hybrid DFT (HSE06) run on Pb2Hf2ZrO8 (#12), at 10 GPa finished: computed smallest direct gap = 4.467 eV, median energy of the optical transitions = 8.719 eV
DFT (PBEsol) run on Ca3CoO6 (Fm-3m) finished: formation energy = -1.96 eV/atom
DFT (r2SCAN) run on Y3Cu3AlIn2 (#38), Amm2 order with 67% unlike pairs finished: computed band gap = 0.00 eV
PET-OMat-S+D3(BJ) (machine-learned potential) run on ZnN6 (#14) finished: volume = 14.1 Å³/atom
DFT (r2SCAN) run on ZrTa3Pt2Ge4 (P-1) finished: formation energy = -0.45 eV/atom
DFT-LDA run on CuGeSiP3 (#8), Cm order with 57% unlike pairs (remark: doubtful: it includes the strain energy of another functional's geometry) finished: energy relative to the Cm order with 71% unlike pairs = 42.14 meV/atom
PET-OMat-S (machine-learned potential) run on Sc4Te3S4 (#12) finished: formation energy = -1.49 eV/atom
SevenNet-l3i5 (machine-learned potential) run on NaUSe4 (#166) (remark: doubtful: it relaxed to a cell whose proportions differ from the given one's by over 8%) finished: volume = 26.4 Å³/atom
EAM (force field) run on Fe4Pt3Pd (#47) finished: lowest optical phonon at the zone centre (negative if imaginary) = 83.19 cm⁻¹
PET-OMat-S (machine-learned potential) run on BaAu2SiS3Se (C2), C2 order with 50% unlike pairs finished: transverse speed of sound in a polycrystal = 1.266 km/s, elastic Debye temperature = 142.5 K
HISS run on Lu2Br5 (#11), +3% uniaxial strain along [010], other dimensions held (remark: doubtful: the average over energy may be far from the value at the Fermi level itself, and can even change the other way) finished: density of states within about 0.4 eV of the Fermi level = 0.356 states/eV per atom
DFT (PBEsol) run on Li3In2 (#166), -1% biaxial strain in the (0001) plane finished: computed band gap = 0.00 eV
WC run on MgFeSn (#129), spins up-down-up-down finished: magnetic moment = 0.00 μB/atom
DFT (r2SCAN) run on PtRu8 (I4/mmm) finished: density of states within about 0.2 eV of the Fermi level = 1.024 states/eV per atom, shear modulus (Hill average) = 202.2 GPa, Young's modulus (Hill average) = 502.6 GPa, elastic constant C11 = 617.1 GPa, elastic constant C12 = 129.9 GPa, elastic constant C13 = 227.8 GPa
SevenNet-l3i5 (machine-learned potential) run on CuGe4Se5 (Immm) finished: formation energy = -0.17 eV/atom
DFT-LDA run on CdI2-type vanadium(IV) telluride, -0.5% uniaxial strain along [0001] finished: density of states within about 0.2 eV of the Fermi level = 0.833 states/eV per atom, mean Fermi velocity = 2.848 10⁵ m/s, spin polarisation near the Fermi level = -1.46 %, largest spin moment on one atom = 0.475 μB, orbital moment of the most magnetic element = 0.000 μB
DFT (PBEsol) run on dimolybdenum nitride (#141) finished: density of states within about 0.2 eV of the Fermi level = 0.690 states/eV per atom
SOGGA run on V4Pd5Pt3 (#5) finished: density of states within about 0.4 eV of the Fermi level = 0.766 states/eV per atom
DFT-LDA run on titanium(IV) carbide (#187), on the lattice of MoC (remark: doubtful) finished: mean Fermi velocity = 2.937 10⁵ m/s
DFT (r2SCAN) run on SrMgAg2Au3 (#5), on the lattice of CaMgAg2Au3 finished: elastic Debye temperature = 203.0 K
DFT-LDA run on MoPtSe2Te2 (#164) (remark: doubtful: it relaxed to a cell whose proportions differ from the given one's by over 8%) finished: formation energy = -0.24 eV/atom
HSE12s run on Ge2Te (#63), on the lattice of Si2Te finished: density of states within about 0.2 eV of the Fermi level = 0.111 states/eV per atom
DFT-LDA run on Ca3V2O8 (C2/m) finished: computed band gap = 3.35 eV [experiment: Ca3V2O8 (R3c): optical gap 3.55 eV (powder, UV-vis diffuse reflectance onset)]
DFT-LDA run on InGa4AlN6 (#143), -1.5% uniaxial strain along [0001] finished: volume = 11.7 Å³/atom